{"formula": "Pt2Pd2GeSi3", "sg": "Pm", "xc": "LAK", "remark": "doubtful: it includes the strain energy of another functional's geometry", "formation energy [eV per atom]": -0.42}
{"formula": "Y2Co3NiSi4", "sg": "C222", "xc": "BEEF-vdW", "calculated band gap [eV]": 0.00}
{"formula": "BeSSe₂Zn₂", "sg": "Imm2", "xc": "DFT-r2SCAN", "volume [Å³ per atom]": 19.8}
{"formula": "Hf₅Ta₄Ti", "sg": "P4/mmm", "xc": "PET-OMat-S (machine-learned potential)", "formation energy [eV per atom]": 0.16}
{"formula": "P₂Po₃", "sg": "R3̄m", "xc": "rev-vdW-DF2", "density of states within about 0.2 eV of the Fermi level [states/eV per atom]": 0.160}
{"formula": "C₁₀H₁₄O₄Pt", "sg": "P1̄", "case": "biaxially strained by -0.8% in the (001) plane", "xc": "HSE06+D3", "calculated band gap [eV]": 3.58}
{"formula": "Mn5SeTe4", "sg": "I-4m2", "case": "spins alternating (100) planes", "xc": "DFT-r2SCAN", "net magnetic moment [μB per atom]": 0.00}
{"formula": "C12H4At4Se2S4", "sg": "P-1", "xc": "r2SCAN+SOC", "remark": "doubtful: it includes the strain energy of another functional's geometry", "formation energy [eV per atom]": 0.32}
{"formula": "CoGeMnRh", "sg": "F4̄3m", "xc": "DFT-r2SCAN", "density of states within about 0.2 eV of the Fermi level [states/eV per atom]": 0.267, "mean Fermi velocity [10⁵ m/s]": 6.577, "spin polarisation near the Fermi level [%]": 71.83, "shear modulus (Hill average) [GPa]": 80.62, "Young's modulus (Hill average) [GPa]": 212.8, "elastic constant C11 [GPa]": 265.3}
{"formula": "CrB-type yttrium monosilicide", "case": "+2.25% shear deformation between [001] and [010]", "xc": "PET-MAD-S 1.6 (machine-learned potential)", "energy relative to the unstrained cell [meV/atom]": 1.659, "shear stress [GPa]": 1.102}
{"formula": "Cu₄Fe₃", "sg": "R3", "xc": "DFT-PBEsol", "lattice constant a [Å]": 6.636, "lattice constant c [Å]": 6.169, "density [g/cm³]": 8.930, "mean distance to the nearest neighbour [Å]": 2.477, "shortest distance from Cu to its first shell of neighbours [Å]": 2.497, "longest distance from Cu to its first shell of neighbours [Å]": 2.536}
{"formula": "A15 GeV₃", "sg": "Pm3̄n", "xc": "HSE12", "density of states within about 0.2 eV of the Fermi level [states/eV per atom]": 0.678}
{"formula": "Cu₄HfIn₄Pd₄Ti₂Zr", "sg": "I4̄2m", "xc": "DFT-PBEsol", "volume [Å³ per atom]": 16.0}
{"formula": "As₂GaIn₅Sb₄", "sg": "Cm", "case": "biaxially strained by +0.5% in the (010) plane", "xc": "DFT-HSE06", "calculated band gap [eV]": 0.00}
{"formula": "CsCuSe", "sg": "P6₃/mmc", "xc": "GW (G0W0 from HSE06)", "calculated band gap [eV]": 1.54}
{"formula": "GaInLa₄N₂", "sg": "P6̄m2", "xc": "MACE-MPA-0 (machine-learned potential)", "shear modulus (Hill average) [GPa]": 20.17, "Young's modulus (Hill average) [GPa]": 53.46, "elastic constant C11 [GPa]": 71.04, "elastic constant C12 [GPa]": 39.24, "elastic constant C13 [GPa]": 37.73, "elastic constant C33 [GPa]": 89.52}
{"formula": "zinc-blende magnesium telluride", "case": "-4.5% [111] uniaxial strain, lateral dimensions fixed", "xc": "TASK", "onset of strong absorption (10 per μm) [eV]": 5.486, "reflectance at 589 nm [%]": 12.31, "refractive index at 589 nm": 2.081, "extinction coefficient at 589 nm": 0.000, "refractive index at 193 nm": 3.472, "extinction coefficient at 193 nm": 1.946}
{"formula": "Ni₅Pd", "sg": "P4/mmm", "case": "non-spin-polarized", "xc": "MS-B86bl", "calculated band gap [eV]": 0.00}
{"formula": "Cu₃Ni₂", "sg": "Immm", "case": "biaxially strained by +2% in the (100) plane", "xc": "DFT-PBEsol", "longest distance from Ni to its first shell of neighbours [Å]": 2.565, "strain normal to the (100) plane [%]": -1.358}
{"formula": "AlHf₃Mn₄", "sg": "R3̄m", "xc": "DFT (LDA)", "net magnetic moment [μB per atom]": 0.60}
{"formula": "matlockite-type BaFI", "xc": "DFT-PBEsol", "density [g/cm³]": 5.598, "mean distance to the nearest neighbour [Å]": 2.969, "lattice constant a [Å]": 4.613, "lattice constant c [Å]": 7.897, "mean distance from the I site to its 9 nearest neighbours [Å]": 3.602, "experimental value": "a = 4.66 Å (PbFCl type); BaFI (P4/nmm): density = 5.45 g/cm³ (Eu-doped)"}
{"formula": "CaIn₂Sb", "sg": "P4/mmm", "case": "at 3 gigapascals", "xc": "PET-OMat-S (machine-learned potential)", "volume [Å³ per atom]": 25.7}
{"formula": "cesium hexafluoroiridate(IV)", "sg": "P3̄m1", "xc": "SevenNet-l3i5 (machine-learned potential)", "elastic constant C44 [GPa]": 3.02, "Poisson's ratio (Hill average)": 0.376, "longitudinal speed of sound in a polycrystal [km/s]": 2.076, "transverse speed of sound in a polycrystal [km/s]": 0.927, "elastic Debye temperature [K]": 114.7}
{"formula": "Au₃Cr", "sg": "Pm3̄m", "case": "biaxially strained by +2% in the (001) plane", "xc": "PET-OMat-S (machine-learned potential)", "energy relative to the unstrained cell [meV/atom]": 2.510, "mean in-plane stress, positive in tension [GPa]": 1.142}
{"formula": "Bi₃SbSeTe₅", "sg": "R3m", "case": "at 0.5 gigapascals", "xc": "HSE06+D3", "volume [Å³ per atom]": 32.4}
{"formula": "NaSrHgBi", "sg": "F-43m", "xc": "HSE03", "calculated smallest direct gap [eV]": 0.516, "hole mass (harmonic mean over directions) [m_e]": 0.244}
{"formula": "AsBaMoO₆", "sg": "P3̄1c", "xc": "DFT-PBEsol", "remark": "doubtful", "energy relative to the P312 order [meV/atom]": -0.271}
{"formula": "O₄WZn₂", "sg": "C2/c", "xc": "DFT-PBEsol", "mean electron effective mass [electron masses]": 0.66}
{"formula": "MoO₆TiV₂", "sg": "R3", "xc": "DFT-r2SCAN", "remark": "doubtful: it includes the strain energy of another functional's geometry", "formation energy [eV per atom]": -2.59}
{"formula": "FeRu5Sn6", "sg": "C2/m", "xc": "DFT-r2SCAN", "net magnetic moment [μB per atom]": 0.48}
{"formula": "F₃₄Fe₇Pb₇", "sg": "C2/m", "xc": "DFT-PBEsol", "remark": "not the ground state", "volume [Å³ per atom]": 14.3, "experimental value": "volume = 14.24 Å³/atom (diffraction)"}
{"formula": "GeSSe", "sg": "Ima2", "case": "fixed SiSSe cell", "xc": "r2SCAN+D3(BJ)", "mean distance to the nearest neighbour [Å]": 2.261, "mean distance from the Ge site to its 4 nearest neighbours [Å]": 2.282}